DFT results

With PET-MAD-S 1.6 (machine-learned potential), we obtain for ordered PbS0.5Se0.5 (No. 10) ((010) biaxial strain, ε = +1%) a strain energy per atom of 1.570 meV/atom and a mean in-plane stress σ_∥ (positive = tensile) of 0.868 GPa.
Calculations on Sc2TiS4Cl2 (No. 139) with PET-OMat-S (machine-learned potential) yield a wavenumber of the lowest-lying optical phonon at the Brillouin zone centre (negative if imaginary) of -51.64 cm-1.
Calculations on NbW (Cmmm) with PBE yield a polycrystalline transverse sound velocity of 2.399 km s⁻¹ and a Debye temperature from elastic constants of 312.6 K.
Calculations on Sn2C3 (No. 160) with SCAN (remark: doubtful: it includes the strain energy of another functional's geometry) yield a ΔH_f of 1.36 eV atom⁻¹.
With LDA, we obtain for SnGeS2 (Cm) (+0.75% biaxial strain in the (001) plane) an a-axis lattice constant of 6.814 Å, a b of 3.901 Å, a cell parameter along the c axis of 6.724 Å, a density of 5.034 g cm⁻³, an average nearest-neighbor distance of 2.614 Å and a largest S–ligand distance in the first coordination shell of 2.925 Å.
With r2SCAN, we obtain for In2O3 (No. 62) (remark: doubtful: it includes the strain energy of another functional's geometry) a ΔH_f of -1.64 eV atom⁻¹. In experiments on In2O3 (Ia-3), the formation enthalpy is -934.5 kJ/mol.
Calculations on β-Si3N4 (initial space group P63/m) with vdW-DF2 yield a volume of 11.1 Å³ per atom. When it is measured, the volume is 10.39 Å³/atom (150 K, diffraction).
Calculations on ordered AlP0.875As0.125 (No. 8) with GFN1-xTB (tight binding) yield a wavenumber of the lowest-lying optical phonon at the Brillouin zone centre (negative if imaginary) of 48.63 cm-1.
With r2SCAN, we obtain for Mn2ZnS3 (C2/c) (remark: not the ground state; doubtful: it includes the strain energy of another functional's geometry) a ΔH_f of -0.88 eV atom⁻¹.
With GFN1-xTB (tight binding), we obtain for InGa2As3 (No. 119) ((001) biaxial strain, ε = +1.6%) a volume of 24.8 Å³ per atom.
Calculations on PtNiSi (No. 194) (P = 2.5 GPa) with PBEsol yield a ΔV/V of -1.005 %.
With PBE, we obtain for a two-dimensional crystal of AlCl3 a calculated band gap of 5.52 eV.
With PBE, we obtain for SnBi (No. 119) ((100) biaxial strain, ε = +2.4%) a wavenumber of the lowest-lying optical phonon at the Brillouin zone centre (negative if imaginary) of 35.56 cm-1.
With PBE+D3, we obtain for ordered GaAs0.75Sb0.25 (No. 38) a volume of 25.0 Å³ per atom.
Calculations on ordered Sn0.25Si0.75O2 (No. 12) (shear strain of +4.5% between the [100] and [010] directions) with PBE yield an average electron effective mass of 0.35 mₑ.
Calculations on YN (No. 194) with HSE06 yield a calculated lowest direct bandgap of 1.995 eV. When YN (Fm-3m) is measured, the smallest direct gap is 1.45 eV (powder, optical absorption edge).
With PBE, we obtain for 4H-SiC (P63mc) (started as P63mc (form 2)) a calculated lowest direct bandgap of 3.583 eV. Measurements on SiC (3C, F-43m) find a smallest direct gap of 6.0 eV (298 K).
Calculations on HgCdSTe (No. 156) (uniaxial strain ε = -0.75% along [11-20]) with PBEsol yield a calculated band gap of 0.00 eV.
Calculations on BNbSi2 (No. 160) (P = 8 GPa) with PBE yield a N(E) within ~0.2 eV of E_F of 0.422 states/eV per atom and a mean carrier speed at the Fermi energy of 5.217 10⁵ m/s.
Calculations on CrTaS4 (No. 187) (in the CrTaSe4 lattice) with rev-vdW-DF2 yield a N(E) within ~0.2 eV of E_F of 0.578 states/eV per atom, a spin polarization near the Fermi level of 9.60 % and a highest spin magnetic moment among all atomic sites of 0.139 μB.
With PBEsol, we obtain for Re3Mn3In2C2 (No. 115) (remark: not the ground state; without LO-TO splitting) a top zone-centre optical mode of 724 cm-1.
With rev-vdW-DF2, we obtain for WMoSTe3 (P3m1) a density of 8.257 g cm⁻³, an average nearest-neighbor distance of 2.634 Å, an a-axis lattice constant of 3.436 Å, a cell parameter along the c axis of 13.67 Å and an average W-site bond length (3 nearest neighbors) of 2.461 Å.
Calculations on Sr2ZrRuO6 (No. 87) with PBEsol (remark: doubtful: it includes the strain energy of another functional's geometry) yield a ΔH_f of -2.74 eV atom⁻¹.
With rev-vdW-DF2, we obtain for Pb2BiTaO6 (No. 25) an average electron effective mass of 0.54 mₑ.